First-principles data

tetragonal Ba2FHI2 [P-4m2] was studied in hybrid DFT (HSE06), where its computed minimum vertical band gap equals 4.575 eV. rhombohedral BiCsF6Rb2 [R3] was studied in PET-MAD-S 1.6 (machine-learned potential), where its mean atomic volume equals 23 Å3/atom. orthorhombic Mg2N3P [Cmc2_1] ((100) in-plane biaxial strain of +1%) was studied in DD-RSH-CAM, where its computed bandgap energy equals 5.9 eV. Experiment gives unstrained Mg2N3P (Cmc21) a band gap of 5.3 eV (powder, N K-edge X-ray emission and absorption spectroscopy). Within DFT (PBEsol), tetragonal CoTa2 [I4/mcm] ((001) in-plane biaxial strain of -2%) is found to have a computed bandgap energy of 0.0 eV. Experiment gives unstrained CoTa2 (C16, I4/mcm) a band gap of 0 eV (a metal, no gap).